Computed values

orthorhombic CoB (cobalt monoboride) (space group Pnma, no. 62), -2.4% uniaxial strain along [010]; PBE; volume per atom: 7.7 A^3/atom; vs measured: unstrained CoB (Pnma): volume = 7.86 Å³/atom (diffraction)
monoclinic MgSiO3 (magnesium metasilicate) (space group C2/m, no. 12), +4.5% biaxial strain in the (001) plane, other dimensions held; PET-MAD-S 1.6 (machine-learned potential); strain-induced change in total energy: 37.13 meV per atom; average of the two in-plane principal stresses (tension taken as positive): 11.79 GPa
WTiMo2Te8 (space group Cm); rev-vdW-DF2; shortest W–neighbor distance in the first coordination shell: 2.741 Å; longest W bond length in the first coordination shell: 2.743 Å
trigonal AlSc4BN6 (space group P3m1, no. 156); r2SCAN; theoretical band gap Eg: 2.18 eV
Ir2CoNi5Si8 (space group Pm), at 3 GPa; PET-OMAD-S (machine-learned potential); volume per atom: 12.2 A^3/atom
RbSnBr2I (space group P4/mmm); PBE; lowest optical-branch frequency at the BZ center (negative for an imaginary mode): -34.13 cm-1
monoclinic GaInP2 (space group Cm, no. 8); PBE0@PBE; theoretical band gap Eg: 2.15 eV; vs measured: GaInP2 (phase not stated): band gap = 1.86 eV (lattice-matched to GaAs; varies with ordering)
monoclinic AlGaInP3 (space group Cm, no. 8), -0.75% biaxial strain in the (100) plane; PBE; longest Ga bond length in the first coordination shell: 2.395 Å; strain perpendicular to the (100) plane: 0.455 %
alpha-LiFeO2-type lithium indate; LDA; directional harmonic mean hole mass ⟨1/mh*⟩⁻¹: 0.995 m0
rhombohedral TaBiBa2O6, -2% biaxial strain in the (0001) plane; PBE; strain-induced change in total energy: 8.863 meV per atom; average of the two in-plane principal stresses (tension taken as positive): -4.236 GPa
hexagonal HfSSe (space group P6_3mc, no. 186); HSE06; theoretical smallest valence-to-conduction band gap at the same k-point: 2.401 eV
orthorhombic NiZrSi2 (space group Pmn2_1, no. 31), +1% biaxial strain in the (001) plane, other dimensions held; PBEsol; theoretical band gap Eg: 0.00 eV
orthorhombic Nb3TaAs2P2 (space group Pmm2, no. 25); PET-MAD-S 1.6 (machine-learned potential) (remark: without LO-TO splitting); highest-frequency Γ mode without LO–TO splitting: 348 cm-1
triclinic Si2GeN4 (space group P1, no. 1), -0.5% uniaxial strain along [010]; PBEsol; volume per atom: 11.1 A^3/atom
Hf2Nb2CrN5 (space group I4/mmm), +2.4% biaxial strain in the (001) plane, other dimensions held; r2SCAN; theoretical band gap Eg: 0.00 eV
orthorhombic LiK3Ge4 (space group Pnma, no. 62); mBJ; directional harmonic mean hole mass ⟨1/mh*⟩⁻¹: 1.559 m0
InAlTe2 (space group R-3m); PBE; volume per atom: 29.2 A^3/atom
HfO2 (space group P42/nmc), +1.6% biaxial strain in the (001) plane, other dimensions held; PBEsol; ⟨ε∞⟩: 5.137; vs measured: unstrained HfO2 (phase not stated): electronic permittivity = 4 (refractive index squared)
trigonal tellurium (space group P3_121, no. 152), +2% uniaxial strain along [1-100]; LDA; strain-induced change in total energy: 1.265 meV per atom; σ_uniaxial (tensile > 0): 0.635 GPa
tetragonal Hf2BaSrO6 (space group P4/mmm, no. 123); PBE; volume per atom: 14.5 A^3/atom
orthorhombic CaRbBr2I (space group Pmma, no. 51); PET-OMat-S+D3(BJ) (machine-learned potential); volume per atom: 39.0 A^3/atom
rhombohedral Al2BaB2O7 (space group R32, no. 155), +3% biaxial strain in the (0001) plane; HSE06@PBE; theoretical band gap Eg: 6.29 eV; vs measured: unstrained Al2BaB2O7 (R32): optical gap = 6.19 eV
GeSi3 (space group R3m), +1% biaxial strain in the (0001) plane; PET-OMat-S (machine-learned potential); volume per atom: 21.5 A^3/atom
orthorhombic Y2NBr3 (space group Ibam, no. 72); PBE0@PBE; theoretical smallest valence-to-conduction band gap at the same k-point: 5.006 eV
trigonal NbVCN (space group P3m1, no. 156); r2SCAN; ΔHf: -0.87 eV atom⁻¹
trigonal Nb3CS2 (space group P-3m1, no. 164); PBEsol; density: 7.019 g/cm3; nearest-neighbor distance averaged over all atoms: 2.377 Å; a: 3.135 Å; c-axis length: 19.73 Å; average S-site bond length (6 nearest neighbors): 2.586 Å
InSe, sheet, -0.5% biaxial strain in its plane; PBE; strain-induced change in total energy: 0.618 meV per atom; average in-plane stress σ2D (+ tensile, − compressive): -0.331 N/m
cubic Fe3Mo3N (space group Fd-3m, no. 227), -3% uniaxial strain along [110]; PBE (remark: not the ground state; doubtful: the cells may be in different spin or electronic states, so their differences needn't come from the stated change); density of states within about 0.4 eV of the Fermi energy: 1.019 states/eV per atom; spin polarisation near the Fermi level: 2.52 %; largest atomic spin magnetic moment: 1.454 Bohr magnetons; strain-induced change in total energy: 7.209 meV per atom
rutile tin(IV) oxide (space group P4_2/mnm, no. 136), +2.4% biaxial strain in the (110) plane, other dimensions held; PBEsol; lowest optical-branch frequency at the BZ center (negative for an imaginary mode): 128.8 cm-1
rhombohedral GeSi4C5 (space group R3m, no. 160); PBE; volume per atom: 10.8 A^3/atom
rhombohedral AuScH2F2 (space group R3m, no. 160), at 3 GPa; vdW-DF-cx; volume per atom: 12.4 A^3/atom
InGa7Se7S (space group P3m1); PBEsol+D3(BJ); theoretical smallest valence-to-conduction band gap at the same k-point: 0.807 eV